PBEsol run on Ag2Te (Cmce) finished: V/N = 22.7 Å3/atom [observed: Ag2Te (P21/c): volume = 22.56 Å³/atom (297 K, diffraction)]
PBE run on orthorhombic Sr2RhO2S2 (Imm2) finished: largest Sr–ligand distance in the first coordination shell = 3.428 angstrom
rev-vdW-DF2 run on orthorhombic TiF2Cl2 (Cmmm), -1% equibiaxial strain in (010) finished: strain-induced change in total energy = 2.896 meV/atom, mean in-plane stress σ∥ (positive = tensile) = -1.731 GPa
PBE run on trigonal ordered Cd0.25Zn0.75S0.5Se0.5 (P3m1) finished: electron effective mass = 0.12 m₀
HSE06 run on In3GaN4 (P3m1) finished: theoretical bandgap = 0.85 eV
r²SCAN run on orthorhombic ordered In0.75Ga0.25S (Cmmm), using the In3GaSe4 cell parameters finished: electronic density of states near the Fermi level (within about 0.2 eV) = 0.267 states/eV per atom
r²SCAN run on monoclinic Ga2GeSiO7 (Cm) finished: ΔHf = -2.21 eV per atom
PBEsol run on hexagonal Y7GaN8 (P-6m2) finished: theoretical bandgap = 0.96 eV
BLYP run on tetragonal BaMgMoWO8 (I-4) (remark: doubtful) finished: harmonic mean of the directional hole effective masses = 2.801 m₀
PBE0 run on trigonal ordered Ge0.375Si0.625 (P3m1) finished: theoretical bandgap = 1.85 eV
LDA run on monoclinic CuAlCl2Br2 (Cm), -1% axial strain in the [010] direction finished: strain-induced change in total energy = 0.582 meV/atom, tension-positive uniaxial stress = -0.852 GPa
EAM (force field) run on γ-TiCu (P4/nmm), +1.5% equibiaxial strain in (001) finished: V/N = 15.0 Å3/atom [observed: unstrained TiCu (P4/nmm): volume = 14.22 Å³/atom (diffraction)]
PBEsol run on tetragonal GaBAs2 (P-4m2) finished: electron effective mass = 0.24 m₀
SCAN run on monoclinic V2WCN2 (Pm) finished: electronic density of states near the Fermi level (within about 0.2 eV) = 0.271 states/eV per atom
PBEsol run on trigonal ordered In0.75Al0.25P (P3m1) finished: G_Hill = 34.06 GPa, isotropic Young's modulus in the Voigt–Reuss–Hill (VRH) scheme = 88.07 GPa, elastic constant C11 = 119.4 GPa, elastic constant C12 = 51.03 GPa, elastic constant C13 = 38.85 GPa
HSE06@PBE run on ZrSiC2 (Cm) finished: theoretical bandgap = 0.93 eV
PBEsol run on rhombohedral Ta2Mo4Co7 (R3m) finished: theoretical bandgap = 0.00 eV
LDA run on tetragonal NbVZn6 (P4/mmm), +1.5% equibiaxial strain in (001) finished: electronic density of states near the Fermi level (within about 0.2 eV) = 0.450 states/eV per atom
r²SCAN run on monoclinic RuCoNi2Si8 (P2/m) (remark: doubtful: it includes the strain energy of another functional's geometry) finished: ΔHf = -0.36 eV per atom
LDA run on β-copper mercury iodide (I-42m) finished: ΔHf = -0.50 eV per atom
EAM (force field) run on hexagonal CoAg3 (P-6m2) finished: bulk modulus K = 120 GPa
LDA run on NbNI, sheet finished: electronic density of states near the Fermi level (within about 0.2 eV) = 0.519 states/eV per atom
PET-OMat-S (machine-learned potential) run on cubic RuMo (Pm-3m) (remark: doubtful: the cell is unstable against strain in DFT) finished: elastic constant C11 = 47.88 GPa, elastic constant C12 = 351.6 GPa, elastic constant C44 = 80.51 GPa
PBE run on trigonal InGaNSb (P3m1), +1% equibiaxial strain in (0001) finished: theoretical bandgap = 0.00 eV
LAK run on In2GaBP4 (Pm) finished: electron effective mass = 0.23 m₀
PBEsol run on rhombohedral ordered Sn0.75Si0.25O2 (R-3), -0.5% equibiaxial strain in (0001) finished: V/N = 10.0 Å3/atom
PBE run on HfTiO4 (P-4m2), at 5 GPa finished: lattice parameter along the a axis = 3.479 angstrom, unit-cell edge length c = 5.144 angstrom, volumetric mass density = 7.743 g cm⁻³, average nearest-neighbour interatomic distance = 1.982 angstrom, min. Hf–1NN distance = 2.006 angstrom, largest Hf–ligand distance in the first coordination shell = 2.006 angstrom [observed: HfTiO4 (Pbcn) at ambient pressure: density = 7.21 g/cm³]
HSE06 run on CuAu-I ordered In0.5Ga0.5As, +0.75% equibiaxial strain in (001) finished: theoretical bandgap = 0.36 eV [observed: unstrained In0.5Ga0.5As (alloy, F-43m): band gap = 0.75 eV]
MACE-MPA-0 (machine-learned potential) run on tetragonal V13Ni3 (P4/mmm) finished: frequency of the lowest Γ-point optical mode (negative values denote imaginary frequencies) = 47.20 cm-1
PBE run on rhombohedral zinc silicon nitride (R3m), -2.25% axial strain in the [11-20] direction finished: frequency of the lowest Γ-point optical mode (negative values denote imaginary frequencies) = 153.6 cm-1
PBEsol run on tetragonal Fe3Co2Ni (P4/mmm) finished: net magnetic moment μ = 2.05 μ_B/atom
PET-OMat-S (machine-learned potential) run on 3C-silicon carbide finished: G_Hill = 185.4 GPa, isotropic Young's modulus in the Voigt–Reuss–Hill (VRH) scheme = 429.9 GPa, elastic constant C11 = 384.0 GPa, elastic constant C12 = 123.5 GPa, elastic constant C44 = 234.9 GPa, νH = 0.159 [observed: shear modulus = 168 GPa (β, single crystal, unrelaxed, resolved on {111}<110> slip system, from measured elastic constants), Young's modulus = 460 GPa (β, single crystal, nanoindentation), C11 = 390 GPa (cubic), C12 = 142 GPa (cubic), C44 = 256 GPa (zinc blende (3C, beta), quoted earlier experiment), Poisson's ratio = 0.21 (beta, polycrystal, 298 K, CVD)]